Comparing methods with experiment: volume

BaCu3O4 (Cmmm). Calculations give 14.71 Å³/atom with GGA-PBEsol, 14.94 Å³/atom with r²SCAN, 14.67 Å³/atom with r2SCAN+U+rVV10, 14.18 Å³/atom with LDA, 15.04 Å³/atom with HSE, 15.49 Å³/atom with GGA-PBE, 15.54 Å³/atom with PET-OMat-S (machine-learned potential) and 15.54 Å³/atom with SevenNet-l3i5 (machine-learned potential). In the lab it is 14.97 Å³/atom (diffraction).

(SF3)(BF4) (Pnma). Calculations give 13.22 Å³/atom with rev-vdW-DF2, 12.89 Å³/atom with optB86b-vdW, 12.31 Å³/atom with r2SCAN+rVV10, 13.32 Å³/atom with r²SCAN and 13.64 Å³/atom with HSE06+D3. Measurements give 13.77 Å³/atom (diffraction).

rhombohedral K2Sn2O3 (R-3m). Calculations give 21.36 Å³/atom with rev-vdW-DF2, 21.18 Å³/atom with PBE+D3(BJ), 22.98 Å³/atom with MACE-MPA-0 (machine-learned potential), 21.6 Å³/atom with HSE, 22.46 Å³/atom with GGA-PBE, 19.67 Å³/atom with LDA, 21.28 Å³/atom with r²SCAN and 21.08 Å³/atom with GGA-PBEsol. In the lab it is 21.28 Å³/atom (diffraction).

C8H16Au2N8Ni (C2/m). Calculations give 10.15 Å³/atom with r2SCAN+rVV10. In the lab it is 10.92 Å³/atom (193 K, diffraction).